| Compound | Symmetry | System | Theory | Volume [Å³ per atom] | expt. |
|---|---|---|---|---|---|
| B2 NiTi | - | - | GGA-PBE | 13.6 | NiTi (P21/m): volume = 13.73 Å³/atom (diffraction) |
| ZrTi₃Si₄ | P2₁/m | +1.5% axial strain in the [010] direction | GGA-PBEsol | 15.3 | - |
| Pb₂BiTaO₆ | Pmm2 | - | rev-vdW-DF2 | 17.0 | - |
| BaHg₃ | Pm3̄m | - | r²SCAN | 31.2 | - |